Simulation summary

## PbGeP2 (space group #122)
MS-B86bl results
cell volume per atom: 24.1 Å^3/atom

## HgTe (mercury telluride) (space group #136)
LDA results
cell volume per atom: 35.1 Å^3/atom
lab value: HgTe (F-43m): volume = 33.50 Å³/atom (diffraction)

## Pt4Pd4Ga (space group I4/mmm)
HSE06 results
cell volume per atom: 14.8 Å^3/atom

## Ba2AuCuAs2 (space group #187), external pressure of 2 GPa
PBEsol results
cell volume per atom: 25.0 Å^3/atom

## Hf2Co2Ag (space group #127)
AM05 results
cell volume per atom: 15.4 Å^3/atom

## Ag8CuSn3 (space group #156), external pressure of 1 GPa
HSE06+D3(BJ) results
cell volume per atom: 18.1 Å^3/atom

## Mg3S2Se (space group #186), external pressure of 2 GPa
MACE-MPA-0 (machine-learned potential) results
cell volume per atom: 23.7 Å^3/atom

## PdPt4 (space group #12), external pressure of 8 GPa
OFR2 results
cell volume per atom: 14.6 Å^3/atom